First-principles data

Q: What does PET-MAD-S 1.6 (machine-learned potential) give for trigonal BAlAsSb (space group P3m1)?
A: The mean atomic volume is 20.8 Å³/atom.

Task: estimate the DFT-PBEsol result for Ta2Si3C5 (space group R3m).
Answer: mean atomic volume 11.8 Å³/atom

Task: estimate the vdW-DF-cx result for TaMo3S7Te (space group Cm) (-0.5% biaxial strain in the (100) plane).
Answer: mean atomic volume 18.8 Å³/atom

Task: estimate the PET-MAD-S 1.6 (machine-learned potential) result for orthorhombic TiPtSi (titanium platinum silicide) (space group Pnma).
Answer: mean atomic volume 14.8 Å³/atom

Q: What does rev-vdW-DF2 give for rhombohedral ordered In0.5Al0.5N (space group R3m)?
A: The mean atomic volume is 13.2 Å³/atom.

Task: estimate the GFN1-xTB (tight binding) result for InAl4P2As3 (space group R3m) (+1% uniaxial strain along [0001]).
Answer: mean atomic volume 22.5 Å³/atom

Q: What does PET-OMAD-S (machine-learned potential) give for monoclinic Hg7SeSTe5 (space group Cm) (under biaxial strain of +1.5% in the (001) plane)?
A: The mean atomic volume is 32.8 Å³/atom.

Q: What does PW91 give for tetragonal ordered In0.5Ga0.5As (space group P4/mmm)?
A: The mean atomic volume is 22.6 Å³/atom.

Task: estimate the MACE-MPA-0 (machine-learned potential) result for tetragonal HfZr2TiO8 (hafnium zirconium titanium oxide) (space group I-4).
Answer: mean atomic volume 11.4 Å³/atom

Task: estimate the SevenNet-l3i5+D3(BJ) (machine-learned potential) result for Na3HfF8 (space group Cmcm).
Answer: mean atomic volume 15.3 Å³/atom

Task: estimate the DFT (r2SCAN) result for monoclinic K2SnCl6 (under biaxial strain of +2.4% in the (010) plane).
Answer: mean atomic volume 28.9 Å³/atom
In experiments on unstrained K2SnCl6 (P4/mnc), the volume is 27.61 Å³/atom (diffraction).

Task: estimate the DFT-PBEsol result for cubic perovskite CsGeBr3.
Answer: mean atomic volume 32.6 Å³/atom